Computed values

HSE predicts that the point defect Ta_Ti (site 1 of 2) in hexagonal Ti4AlSiC2 (P-6m2, no. 187) (on 1 of 16 sublattice sites) has a D(E) averaged from about 0.4 eV below to about 0.4 eV above EF of 0.299 states/eV per atom.
GGA-PBEsol gives P substituting for S (site 4 of 4) in Zr2CoS4 (Cm) (5% P) a D(E) averaged from about 0.4 eV below to about 0.4 eV above EF of 0.503 states/eV per atom, a spin polarization P close to the Fermi level of -17.00 %, a total spin moment ms of the cell of 2.247 μ_B and a largest atomic spin magnetic moment of 0.564 μ_B.
r²SCAN gives the point defect v_C^0 (site 2 of 3) in monoclinic Zr6C5O (C2/m, no. 12) (supercell size: 36 atoms) a D(E) averaged from about 0.4 eV below to about 0.4 eV above EF of 0.221 states/eV per atom.
GGA-PBEsol gives the point defect v_Sb^0 in trigonal Sc6IrSb2 (P31m, no. 157) (supercell size: 27 atoms) a D(E) averaged from about 0.4 eV below to about 0.4 eV above EF of 1.153 states/eV per atom.
BEEF-vdW predicts that a neutral Cu vacancy in Sr3Cu2Fe2As4 (P-3m1) (33-atom cell) has a D(E) averaged from about 0.4 eV below to about 0.4 eV above EF of 0.548 states/eV per atom, a spin polarization P close to the Fermi level of -28.19 %, a total spin moment ms of the cell of 17.2 μ_B and a largest atomic spin magnetic moment of 2.759 μ_B.
GGA-PBEsol gives the point defect Li_Zn (next to 6 La and 3 Mg) in trigonal MgLaZn (P31m, no. 157) (on 1 of 9 sublattice sites) a D(E) averaged from about 0.4 eV below to about 0.4 eV above EF of 0.839 states/eV per atom.
r²SCAN predicts that the point defect Te_Sc^0 (next to 1 Se, 2 Si and 3 Te) in triclinic Sc6Si2Te3Se (P-1, no. 2) (supercell size: 36 atoms) has a D(E) averaged from about 0.4 eV below to about 0.4 eV above EF of 0.351 states/eV per atom.
optB88-vdW predicts that the point defect In_Te^0 (site 1 of 3) in monoclinic In8Te3Se2S3 (Cm, no. 8) (supercell size: 48 atoms) has a D(E) averaged from about 0.4 eV below to about 0.4 eV above EF of 0.351 states/eV per atom.
vdW-DF2 predicts that rhombohedral BiSbAs2 (R3m, no. 160) has a D(E) averaged from about 0.4 eV below to about 0.4 eV above EF of 0.159 states/eV per atom.
BLYP predicts that the point defect Nb_Ta (site 3 of 5) in rhombohedral Ta5Ti3C8 (R3m, no. 160) (dopant: Nb, 20%) has a D(E) averaged from about 0.4 eV below to about 0.4 eV above EF of 0.307 states/eV per atom.
rVV10 gives the point defect As_S (site 6 of 8) in trigonal Ta2WVS8 (P3m1, no. 156) (on 1 of 24 sublattice sites) a D(E) averaged from about 0.4 eV below to about 0.4 eV above EF of 0.564 states/eV per atom, a spin polarization P close to the Fermi level of -7.97 %, a total spin moment ms of the cell of 2.957 μ_B and a largest atomic spin magnetic moment of 0.888 μ_B.
HSE gives AlB2-type MnB2 (P6/mmm, no. 191) (remark: not the ground state) a D(E) averaged from about 0.4 eV below to about 0.4 eV above EF of 0.307 states/eV per atom, a spin polarization P close to the Fermi level of 54.54 % and a largest atomic spin magnetic moment of 3.414 μ_B. As measured, it has an ordered moment of 2.6 μB (powder, for Mn, neutron diffraction).
GGA-PBEsol predicts that As substituting for Cu in Ba2CuO3 (Immm) (1 in 5) has a D(E) averaged from about 0.4 eV below to about 0.4 eV above EF of 0.110 states/eV per atom.
r²SCAN predicts that orthorhombic Ni4Pd (Immm, no. 71) has a D(E) averaged from about 0.4 eV below to about 0.4 eV above EF of 1.178 states/eV per atom, a spin polarization P close to the Fermi level of -75.50 % and a largest atomic spin magnetic moment of 0.855 μ_B.
r2SCAN+rVV10 gives Ga substituting for Al (site 2 of 2) in TaCo4Al3 (I4/mmm) (1 in 12) a D(E) averaged from about 0.4 eV below to about 0.4 eV above EF of 0.335 states/eV per atom, a spin polarization P close to the Fermi level of 39.81 %, a total spin moment ms of the cell of 9.292 μ_B and a largest atomic spin magnetic moment of 0.773 μ_B.
GGA-PBEsol predicts that Co substituting for Ni (site 1 of 3) in MnFe3Ni3 (R3m) (8.33% Co) (remark: doubtful) has a D(E) averaged from about 0.4 eV below to about 0.4 eV above EF of 1.404 states/eV per atom, a spin polarization P close to the Fermi level of -21.08 %, a total spin moment ms of the cell of 22.88 μ_B and a largest atomic spin magnetic moment of 2.061 μ_B.